1. ordered AgMg0.5Zn0.5As (P-4m2): PBEsol volume per atom 19.6 Å^3/atom
2. SrPdSn3 (I4mm): HSE06 density of electronic states g(E) within roughly 0.2 eV on either side of the Fermi level 0.268 states/eV per atom
3. Nb3TiCN2 (Immm): PBEsol computed VBM–CBM gap 0.00 eV
4. Zr3Te (P4/mmm): HSE06 computed VBM–CBM gap 0.00 eV
5. Sc2InTe (R3m): HSE06 density of electronic states g(E) within roughly 0.2 eV on either side of the Fermi level 0.562 states/eV per atom
6. ZnCrF6 (R-3): PBEsol+U largest local magnetic moment (spin contribution) 1.991 μ_B
7. La2NbAsO8 (I-4m2), (100) in-plane biaxial strain of +1%: evGW@r2SCAN computed VBM–CBM gap 7.66 eV
8. GaAl2BP4 (P3m1), (0001) in-plane biaxial strain of +1.5%: PBEsol on HSE06 bands + SOC 300 K electron mobility averaged over x, y and z 354.1 cm²/(V s), average electron mobility in the strained plane at 300 K 520.3 cm²/(V s), μn (300 K, normal to strain plane) 21.79 cm²/(V s), 300 K hole mobility μp, avg. over crystal directions 115.3 cm²/(V s), μp (∥ strained plane, avg., 300 K) 150.7 cm²/(V s), hole mobility μh normal to the plane of strain at 300 K 44.52 cm²/(V s)
9. InAsS3 (C2/m), lattice parameters set to InSbS3 values: r2SCAN+D3(BJ) (remark: without LO-TO splitting) highest optical phonon frequency at Γ 338 cm^-1
10. PbB2ZrO6 (R-3): SevenNet-l3i5 (machine-learned potential) volume per atom 12.8 Å^3/atom
11. CuSnAsTe (R3m): HSE06 lowest optical phonon frequency at Γ (imaginary shown as negative) 40.74 cm^-1
12. Pb2BiInS5 (Cmc21): PET-MAD-S 1.6 (machine-learned potential) (remark: doubtful: it relaxed to a cell whose proportions differ from the given one's by over 8%) polycrystalline shear modulus in the Voigt-Reuss-Hill approximation 12.63 GPa, Young's modulus (Voigt–Reuss–Hill average) 32.66 GPa, Voigt-Reuss-Hill Poisson ratio ν_VRH 0.293, longitudinal sound velocity vl (polycrystalline) 2.594 km s⁻¹, transverse elastic wave velocity in the polycrystal 1.403 km s⁻¹, elastic-constant Debye temperature TD 157.7 K
13. HfNb3PdIn (P1): PET-OMat-S (machine-learned potential) formation enthalpy -0.18 eV atom⁻¹
14. RuRh2Zn (P4/mmm): PBEsol ρ × λ (directional average) 8.303 10⁻¹⁶ Ω m², ab-plane ρ × λ 7.130 10⁻¹⁶ Ω m², product of resistivity and electron mean free path along the c direction 12.37 10⁻¹⁶ Ω m², Voigt-Reuss-Hill Poisson ratio ν_VRH 0.269, longitudinal sound velocity vl (polycrystalline) 6.053 km s⁻¹, transverse elastic wave velocity in the polycrystal 3.405 km s⁻¹
15. ordered In0.25Ga0.25Al0.5Sb0.75As0.25 (Cm): PBEsol density of electronic states g(E) within roughly 0.4 eV on either side of the Fermi level 0.461 states/eV per atom, highest Gamma-point phonon wavenumber of the calculated cell 239.4 cm^-1
16. chalcopyrite AgAlSe2: PBEsol+D3(BJ) volume per atom 23.4 Å^3/atom; vs observed: volume = 23.83 Å³/atom (diffraction)
17. Zn2InHgAl2 (P4mm): PET-OMAD-S (machine-learned potential) volume per atom 18.6 Å^3/atom
18. LaInSe2 (Amm2): r²SCAN (remark: doubtful: the gap is so narrow that the bands may be inverted) average electron effective mass 0.56 m0
19. ordered Mg0.8Zn0.2S0.8Te0.2 (Imm2): GAM computed smallest valence-to-conduction band gap at the same k-point 1.732 eV
20. B2 RhAl (Pm-3m), uniaxial strain ∥ [110]: +2%, transverse dimensions constant: PBEsol (remark: without LO-TO splitting) highest optical phonon frequency at Γ 290 cm^-1
21. Al2Se5 (I4/m): DD-r2SCANH computed VBM–CBM gap 2.45 eV
22. Au3GaBi2 (I4/mmm), lattice parameters set to Au3SnBi2 values: r²SCAN (remark: doubtful) density of electronic states g(E) within roughly 0.2 eV on either side of the Fermi level 0.439 states/eV per atom
23. CaIrAl4Si2 (P4/mmm): LDA volume per atom 17.4 Å^3/atom
24. Rb3TeF (Pm-3m), (001) in-plane biaxial strain of +1%: PBEsol volume per atom 33.2 Å^3/atom
25. BaSrCaAs2 (Cmc21): HSE06 computed VBM–CBM gap 1.71 eV
26. Sn2S3Se (P-1): HSE06+D3(BJ) computed VBM–CBM gap 1.44 eV
27. BaLaCu2Ge2 (P4mm): PET-OMAD-S (machine-learned potential) formation enthalpy -0.49 eV atom⁻¹
28. InAl2As3 (Imm2), (001) in-plane biaxial strain of -1.2%: HSE12 computed smallest valence-to-conduction band gap at the same k-point 2.230 eV
29. Rb2SnCl2Br4 (C2/m): PBEsol average electron effective mass 0.41 m0
30. Cs2SnCl5I (I4mm): r²SCAN formation enthalpy -1.69 eV atom⁻¹
31. In (R-3m): PBEsol a 3.311 angstrom, unit cell dimension c 24.27 angstrom, ρ 7.448 g/cc, avg. NN distance rNN 3.301 angstrom; vs observed: In (distorted ccp, I4/mmm): density = 7.31 g/cm³
32. B2 RhGa (Pm-3m): HISS density of electronic states g(E) within roughly 0.2 eV on either side of the Fermi level 0.211 states/eV per atom, avg. Fermi velocity vF 7.163 10⁵ m/s